Calculated properties

When GeSi5N8 (R-3m, rhombohedral) (biaxially strained by -3% in the (0001) plane) is calculated with DFT (PBEsol), the a-axis lattice constant is 5.362 angstrom, the c lattice constant is 13.72 angstrom, the crystallographic density Dx is 4.742 g/cc, the mean nearest-neighbor separation is 1.784 angstrom, the shortest N nearest-neighbour distance is 1.736 angstrom and the distance from N to its farthest first-shell neighbor is 1.925 angstrom. We ran DFT (PBE) on Ti2Si2MoC5 (R3m, rhombohedral) (biaxially strained by -0.5% in the (10-10) plane) and found that its V/N is 12.0 Å3/atom. When a sheet of PdTiMoSe6 (-1.2% biaxial strain in its plane) is calculated with DFT (PBE), the theoretical energy gap is 0.00 eV. We ran MACE-MPA-0 (machine-learned potential) on Sn9Si7 (Cmm2, orthorhombic) (biaxially strained by -0.8% in the (001) plane) and found that its E_strain is 0.774 meV atom⁻¹ and its mean in-plane stress σ∥ (positive = tensile) is -0.553 GPa. We ran DFT (PBE) on Ba2SrTi3O9 (Cmmm, orthorhombic) (-3.6% uniaxial strain parallel to [010]) and found that its σ_uniaxial (tensile > 0) is -10.48 GPa. When pyrite-type platinum diantimonide is calculated with DFT (PBEsol), the V/N is 22.5 Å3/atom. In experiments on PtSb2 (Pa-3), the volume is 22.28 Å³/atom (diffraction). When SnGe3Se4 (Pm, monoclinic) (biaxially strained by +3% in the (001) plane) is calculated with DFT-LDA, the hole effective mass mh* harmonically averaged over directions is 0.539 mₑ, the E_strain is 12.40 meV atom⁻¹ and the mean in-plane stress σ∥ (positive = tensile) is 2.696 GPa. When SrPbZrTiO6 (F-43m) (+3.6% biaxial strain in the (001) plane, other dimensions held) is calculated with DFT (PBE), the E_strain is 37.30 meV atom⁻¹ and the mean in-plane stress σ∥ (positive = tensile) is 11.34 GPa. We ran PET-MAD-S 1.6 (machine-learned potential) on Mg6ZnO7 (R-3m) (-0.75% biaxial strain in the (10-10) plane) and found that its E_strain is 1.258 meV atom⁻¹ and its mean in-plane stress σ∥ (positive = tensile) is -2.924 GPa. We ran DFT (PBEsol) on a two-dimensional crystal of NbSnS4 and found that its mean nearest-neighbor separation is 2.490 angstrom, its thickness t measured between outermost atomic centres is 3.173 angstrom, its a-axis lattice constant is 3.455 angstrom, its lattice parameter b is 6.086 angstrom and its mean bond length between the Sn site and its 6 nearest neighbours is 2.639 angstrom. When TaOSe (Pmn21) is calculated with DFT (PBEsol), the electronic density of states near the Fermi level (within about 0.2 eV) is 0.566 states/eV per atom. We ran GLLB-SC on a sheet of Hf3TiSe8 and found that its conduction-band effective mass is 0.46 mₑ. When greenockite (cadmium sulfide) is calculated with PBE0@PBE, the theoretical energy gap is 2.87 eV. As measured, it has a band gap of 2.4 eV (bulk). When zincblende titanium carbide (F-43m, cubic) is calculated with optB88-vdW, the G_VRH is 42.70 GPa, the Young's modulus (Voigt–Reuss–Hill average) is 118.1 GPa, the C11 is 196.6 GPa, the C12 is 152.8 GPa and the C44 is 66.61 GPa. Experimentally, TiC (Fm-3m) has a shear modulus of 186 GPa (single crystal, 298 K, carbon-deficient, C/Ti 0.91). Experimentally, TiC (cubic, Fm-3m) has a Young's modulus of 460 GPa (ceramic, approximate). We ran SevenNet-l3i5 (machine-learned potential) on LaMn3Si2 (P6/mmm, hexagonal) and found that its V/N is 16.2 Å3/atom. We ran DFT (PBEsol) on Li4SrSe2I2 (P4/mmm, tetragonal) and found that its E_f is -1.38 eV per atom. We ran DFT (PBEsol) on MgCdZn2O4 (P3m1) (+0.75% biaxial strain in the (0001) plane) and found that its lattice strain perpendicular to the (0001) planes is -0.776 %. When InGaY2N4 (P-42m) (+0.75% biaxial strain in the (100) plane) is calculated with DFT (PBE), the E_strain is 0.562 meV atom⁻¹ and the mean in-plane stress σ∥ (positive = tensile) is 0.759 GPa. When ScNaF4 (R-3m, rhombohedral) (+0.8% uniaxial strain parallel to [0001]) is calculated with DFT (PBE) (remark: doubtful), the hole effective mass mh* harmonically averaged over directions is 2.916 mₑ. When MoWO5 (Amm2, orthorhombic) is calculated with PET-OMAD-S (machine-learned potential), the compression modulus is 228 GPa. When ScInN2 (P4/mmm, tetragonal) is calculated with PBE+D3(BJ)-ATM (remark: doubtful), the orientationally averaged electronic relative permittivity εr,∞ is 10.38. We ran HSE06@PBE on AlInSb2 (P-4m2, tetragonal) (+0.75% uniaxial strain parallel to [001]) and found that its theoretical Eg^dir is 1.307 eV. When In2GeSiO7 (C2/m) (C2/m order with 0% unlike pairs) is calculated with DFT (PBE), the V/N is 12.9 Å3/atom. We ran GFN1-xTB (tight binding) on Pb2SeTe (P4mm, tetragonal) (+0.5% uniaxial strain parallel to [001]) and found that its E_strain is 0.097 meV atom⁻¹ and its σ_uniaxial (tensile > 0) is 0.214 GPa. When nickel tungstate (P2/c, monoclinic) (+2.4% uniaxial strain parallel to [100]) is calculated with DFT (PBE), the conduction-band effective mass is 0.95 mₑ. We ran r2SCAN meta-GGA on ScNi5 (P6/mmm, hexagonal) (-2.4% uniaxial strain parallel to [0001]) and found that its magnetic moment is 0.31 μB/atom. We ran DFT (PBE) on Ni2Al5 (I4/mmm) (+2.4% uniaxial strain along [110]) (remark: doubtful) and found that its E_strain is 3.346 meV atom⁻¹. We ran DFT (PBEsol) on In4AlP2Sb3 (Imm2, orthorhombic) (biaxially strained by +0.5% in the (001) plane) and found that its E_strain is 0.320 meV atom⁻¹ and its mean in-plane stress σ∥ (positive = tensile) is 0.352 GPa. We ran r2SCAN meta-GGA on Re2CoGa (Fm-3m, cubic) and found that its theoretical energy gap is 0.00 eV. We ran GFN1-xTB (tight binding) on W3MoSe8 (P-6m2, hexagonal) (biaxially strained by -1% in the (0001) plane) and found that its V/N is 18.7 Å3/atom. When In2O3 (P3121) (-1% biaxial strain in the (11-20) plane) is calculated with MACE-MPA-0 (machine-learned potential), the V/N is 12.6 Å3/atom. In experiments on unstrained In2O3 (R-3c), the volume is 12.61 Å³/atom (diffraction). When delta-zinc chloride (-1.6% uniaxial strain parallel to [010]) is calculated with DFT (PBEsol), the a-axis lattice constant is 6.412 angstrom, the lattice parameter b is 7.688 angstrom, the c lattice constant is 6.112 angstrom, the crystallographic density Dx is 3.004 g/cc, the mean nearest-neighbor separation is 2.264 angstrom and the shortest Zn nearest-neighbour distance is 2.263 angstrom. In the lab, ZnCl2 (Pna21) shows a = 6.443, b = 7.693, c = 6.125 Å (X-ray diffraction, on the paper's own axes). In the lab, unstrained ZnCl2 (δ, Pna21) shows a density of 2.98 g/cm³ (calculated from lattice parameters).